Crystal & Space group & Method & Linear birefringence & n & experimental value \\
\hline
Na2Mo2O7 & No. 12 & HSE06, of the electrons alone, at long wavelengths & 0.106 & 1.638 & - \\
LiNbO3-type ZnTiO3 & - & r2SCANh, of the electrons alone, at long wavelengths & 0.135 & 2.265 & - \\
CoSnTa2O8 & No. 113 & HSE06, on the structure from r2SCAN+U, of the electrons alone, at long wavelengths & 0.099 & 2.132 & - \\
Li2SnS2 & No. 164 & r2SCAN, of the electrons alone, at long wavelengths & 0.219 & 2.647 & - \\
La4Sc3AlO12 & No. 14 & r2SCAN, of the electrons alone, at long wavelengths & 0.036 & 2.139 & - \\
CaGeTe2 & No. 166 & r2SCAN, of the electrons alone, at long wavelengths & 0.476 & 3.471 & - \\
Al2SiO5 & No. 36 & r2SCAN, of the electrons alone, at long wavelengths & 0.017 & 1.554 & Al2SiO5 (phase not stated): refractive index = 1.66 (at 589 nm, orthorhombic); Al2SiO5 (sillimanite, Pnma): size of the birefringence = 0.021 (single crystal, at 589 nm) \\
wolframite-type MgMoO4 & - & HSE06, of the electrons alone, at long wavelengths & 0.219 & 2.043 & MgMoO4 (C2/m): refractive index = 1.84 (powder, at 589 nm, greatest principal value, grain immersion in white light) \\
wurtzite CuCl & - & r2SCAN, of the electrons alone, at long wavelengths & 0.051 & 2.112 & CuCl (F-43m): refractive index = 1.93 (at 589 nm, 298 K) \\
ZnAl3As3Se & No. 31 & HSEsol, of the electrons alone, at long wavelengths & 0.011 & 2.781 & - \\
InNbO3 & No. 148 & r2SCANh, of the electrons alone, at long wavelengths & 0.151 & 2.299 & - \\
BiTaO4 & No. 15 & r2SCANh, of the electrons alone, at long wavelengths & 0.122 & 2.331 & - \\
GaSI7 & No. 7 & HSEsol, of the electrons alone, at long wavelengths & 0.337 & 2.233 & - \\
PdU2S4 & No. 43 & PBEsol+U, of the electrons alone, at long wavelengths & 0.765 & 3.825 & - \\
Zn2TiO4 & P4122 & B3LYP, of the electrons alone, at long wavelengths & 0.012 & 2.102 & Zn2TiO4 (Fd-3m): refractive index = 2.17 (at 589 nm) \\
Ba2WO5 & No. 99 & r2SCAN, of the electrons alone, at long wavelengths & 0.090 & 1.903 & - \\